PBE run on boron subphosphide (B6P) in R-3m finished: theoretical minimum direct energy gap = 2.51 eV
r²SCAN run on Mn3CoNi2Sb3 in P3m1 finished: magnetic moment per atom = 1.2 μ_B/atom
LAK run on Tl2Y2SnS5 in R3m finished: band gap calculated with the LAK functional = 0.66 eV
r²SCAN run on Mo3S4 in P-1 finished: magnetic moment per atom = 0.0 μ_B/atom
r2SCAN+rVV10 run on TlAgTe in P21/m finished: formation enthalpy = -0.2 eV/atom [experiment: TlAgTe (Pnma): formation enthalpy = -63.6 kJ/mol (298 K, EMF)]
r²SCAN run on RbKSrWO5 in Ama2 finished: density ρ = 4.83 g cm⁻³, formation energy with respect to competing phases = 65 meV/atom, E_coh per atom = 5.28 eV/atom
PBE run on Dy3Al2 in P42/mnm, spin-unpolarized finished: density ρ = 6.99 g cm⁻³, total density of states (TDOS) at EF = 1.03 per eV per atom [experiment: Dy3Al2 (phase not stated): density = 7.135 g/cm³ (X-ray density)]
HSE06 run on B2O2NH in P21 finished: theoretical band-gap energy = 9.6 eV
r2SCAN+U run on CsFeMoF6 in C2 finished: magnetic moment per atom = 0.0 μ_B/atom
r2SCAN+U run on Mn3Cr2Si3O12 in Ia-3d finished: density ρ = 4.43 g cm⁻³, formation energy with respect to competing phases = 14 meV/atom
r²SCAN run on Cs2RbHgF5 in Cmmm finished: density ρ = 5.12 g cm⁻³, formation energy with respect to competing phases = 27 meV/atom, E_coh per atom = 3.26 eV/atom
r²SCAN run on CsZn2InTe4 in P2 finished: atomic volume = 41 A^3/atom
r2SCAN+rVV10 run on AsTe2 in C2 finished: atomic volume = 30 A^3/atom
r²SCAN run on BaSrHg2O4 in C2/m finished: atomic volume = 22 A^3/atom
PBE0 run on Lu4B2O9 in P21/c finished: formation enthalpy = -3.4 eV/atom
r²SCAN run on NaBH4S4 in I-4 finished: atomic volume = 18 A^3/atom
r2SCAN+rVV10 run on Nd2MgMo2O10 in P21/c finished: shear modulus = 47 GPa, modulus of elasticity in tension = 115 GPa
r²SCAN run on Nb4MoC5 in I4/m finished: atomic volume = 11 A^3/atom
r²SCAN run on LaBiNi2O6 in R3 finished: magnetic moment per atom = 0.0 μ_B/atom
r²SCAN run on Ca2CoGe2 in C2/m finished: magnetic moment per atom = 0.0 μ_B/atom
r2SCAN+D4 run on Si3H3OBr7·H2O in P1 finished: magnetic moment per atom = 0.0 μ_B/atom
r²SCAN run on rubidium magnesium iodide (RbMgI3) in Pm-3m finished: atomic volume = 40 A^3/atom
optB86b-vdW run on lead(II) oxide (PbO) in R3 finished: atomic volume = 20 A^3/atom [experiment: PbO (P4/nmm): volume = 19.88 Å³/atom (300 K, diffraction)]
r²SCAN run on MnNi2Be2 in I4mm finished: formation enthalpy = -0.3 eV/atom
r2SCAN+rVV10 run on Ni3Ga in P63/mmc finished: density ρ = 9.31 g cm⁻³, formation energy with respect to competing phases = 16 meV/atom, E_coh per atom = 4.71 eV/atom, total density of states (TDOS) at EF = 0.93 per eV per atom
r2SCAN+U run on powellite (calcium molybdate) finished: atomic volume = 13 A^3/atom [experiment: volume = 12.99 Å³/atom (298 K, diffraction)]
PBE run on BOI in Pmn21 finished: magnetic moment per atom = 0.0 μ_B/atom
r2SCAN+D4 run on N2S5O5 in P1, spin-unpolarized finished: theoretical minimum direct energy gap = 2.80 eV
r2SCAN+rVV10 run on diamond-cubic Ge in Fd-3m finished: shear modulus = 55 GPa, modulus of elasticity in tension = 133 GPa [experiment: shear modulus = 54.6 GPa, Young's modulus = 133 GPa (polycrystal, 298 K)]
HSE06 run on BaBeSiO4 in F-43m finished: theoretical minimum direct energy gap = 5.64 eV, density ρ = 3.94 g cm⁻³, formation energy with respect to competing phases = 35 meV/atom
r2SCAN with independent particles and HSE06's gap, at long wavelengths run on hafnium oxide (HfO2) in P42/nmc, gap: HSE06, wavelength: 589, thickness: 500 finished: n(0) (IPA) = 2.10, static birefringence Δn (IPA) = 0.087 [experiment: HfO2 (phase not stated): refractive index = 1.95 (infrared)]
r2SCAN+U run on SrCdMn2O6 in Pmn21 finished: magnetic moment per atom = 0.0 μ_B/atom